Calculated properties

Task: estimate the DFT (LDA) result for a (11$\bar{2}$0)-oriented wurtzite GaP surface (P6$_3$mc) (7.7 Å thick film) (remark: doubtful: it includes the strain energy of another functional's geometry).
Answer: E$_{surf}$ 0.91 J m⁻²
In the lab, GaP (F-43m) shows a surface energy of 0.94 J/m² ((110) face, fracture energy, fracture experiments).

Q: What does DFT (LDA) give for a (11$\bar{2}$0)-oriented VBGe$_2$ surface (P3m1) (5.4 Å thick film) (remark: doubtful: it includes the strain energy of another functional's geometry)?
A: The E$_{surf}$ is 0.90 J m⁻².

Task: estimate the DFT-PBE result for a neutral Al self-interstitial in ordered Al$_{1.5}$In$_{0.5}$O$_3$ (R3) (40-atom supercell, elemental reference states).
Answer: formation enthalpy 4.66 eV

Q: What does hybrid DFT (HSE06) give for a (110)-oriented InN surface (F$\bar{4}$3m) (5.3 Å thick film)?
A: The EA is 4.41 eV.
Experiment gives InN (P63mc) an electron affinity of 5.8 eV (approximate value).

Q: What does MACE-MPA-0 (machine-learned potential) give for Ba3B6SnGeO16 (P1)?
A: The polycrystalline shear modulus in the Voigt-Reuss-Hill approximation is 29.61 GPa, the Hill-averaged Young's modulus is 77.27 GPa, the highest zone-center phonon frequency of the computed cell is 1313 cm-1, the energy relative to the composition-weighted average of Ba$_3$B$_6$Ge$_2$O$_{16}$ and Ba$_3$B$_6$Sn$_2$O$_{16}$ in their P$\bar{1}$ forms is 6.374 meV/atom, the Poisson's ratio (Voigt–Reuss–Hill average) is 0.305 and the longitudinal sound speed in the polycrystalline material is 4.867 km s⁻¹.

Q: What does hybrid DFT (HSE06) give for a (100)-oriented TaYO$_4$ surface (I$\bar{4}$m2) (4.0 Å thick film)?
A: The theoretical E$_g$ is 5.89 eV.
Measurements on TaYO4 (P2/c) find an optical gap of 5.1 eV (at an unstated temperature, from absorption and luminescence, on a powder).

Q: What does MACE-MPA-0 (machine-learned potential) give for the neutral Cr vacancy (site 1 of 2) in C14 Laves phase Cr$_2$Hf (36-atom cell, Hf-rich growth conditions)?
A: The formation enthalpy is 2.50 eV.

Q: What does DFT-PBE give for an Al atom occupying a Si lattice site (site 1 of 3) in TiSi$_3$C$_4$ (P3m1) (site fraction 1/12)?
A: The a-axis lattice constant is 3.147 Å, the c is 10.51 Å, the avg. dopant–NN distance (4 neighbors) is 2.009 Å and the ΔV/V (per-atom volumes) is 1.076 %.

Task: estimate the r²SCAN+D3(BJ) result for a free-standing 2D crystal of Bi2Te3-type In$_2$Te$_3$ (1L nanosheet).
Answer: N(E) within ~0.2 eV of E$_F$ 0.311 states/eV per atom

Q: What does rigid-ion Morse (force field) give for the (100) surface of rutile SnO2 (P42/mnm) (7.1 Å film)?
A: The E$_{surf}$ is 2.19 J m⁻².

Q: What does DFT (LDA) give for the neutral Ge vacancy in Si$_4$Ge$_3$C (P$\bar{4}$3m) (cell size N$_{atoms}$ = 32)?
A: The N(E) within ~0.4 eV of E$_F$ is 0.246 states/eV per atom.

Task: estimate the DFT (r2SCAN) result for a two-dimensional structure of HfSnTe4.
Answer: N(E) within ~0.4 eV of E$_F$ 0.304 states/eV per atom

Task: estimate the LAK result for the (110) surface of HfSnO4 (I41md) (4.8 Å film) (remark: doubtful: it includes the strain energy of another functional's geometry).
Answer: E$_{surf}$ 1.53 J m⁻²

Q: What does optB88-vdW give for the (010) surface of VWSi4 (Cmmm) (7.8 Å film) (remark: doubtful: it includes the strain energy of another functional's geometry)?
A: The E$_{surf}$ is 2.22 J m⁻².

Task: estimate the PBE+U result for the neutral Ti vacancy (6-fold site) in Ti$_2$SrBaO$_6$ (P4mm) (cell size N$_{atoms}$ = 30) (remark: doubtful: the moment doesn't fit the electron count, so bands are partly filled on this k-mesh).
Answer: total spin moment m$_s$ of the cell 3.875 μB and maximum local spin moment 0.512 μB

Task: estimate the r²SCAN+rVV10 result for a free-standing 2D crystal of CrVP$_2$Se$_8$ (C2) (2L).
Answer: cleaving energy 0.29 J m⁻²

Task: estimate the DFT-PBEsol result for GeBi2Te4 (I-4m2).
Answer: theoretical E$_g$ 0.00 eV
When GeBi2Te4 (R-3m) is measured, the band gap is 0.2 eV.

Task: estimate the DFT-PBE result for a (11$\bar{2}$0)-oriented AlInPAs surface (R3m) (12.4 Å thick film).
Answer: valence band maximum below the vacuum level 5.11 eV

Q: What does DFT-PBEsol give for a (010)-oriented PdS$_2$ surface (Pbca) (8.4 Å thick film)?
A: The E$_{surf}$ is 0.64 J m⁻².

Q: What does hybrid DFT (HSE06) give for the (110) surface of ThSiO4 (I41/amd) (10.1 Å film)?
A: The theoretical E$_g$ is 5.81 eV.

Q: What does revTPSS give for a N atom occupying an O lattice site (site 3 of 3) in HfSrO$_3$ (Cmcm) (4.17% N-doped)?
A: The total spin moment m$_s$ of the cell is 1 μB and the maximum local spin moment is 0.497 μB.

Task: estimate the DFT (LDA) result for a free-standing 2D crystal of BiSb$_3$Te$_6$ (Cm) (1L nanosheet).
Answer: theoretical E$_g$ 0.81 eV
In the lab, bulk BiSb3Te6 (alloy, R-3m) shows a band gap of 0.17 eV (FTIR absorption edge).

Task: estimate the DFT-PBEsol result for MgHfO3 (C2/m).
Answer: direction-averaged hole mass m$_h$ (harmonic mean) 2.012 m_e

Q: What does PBE+D3(BJ) give for a sheet of 1T-HfSe2 (P-3m1) (2 layers)?
A: The EA is 5.02 eV.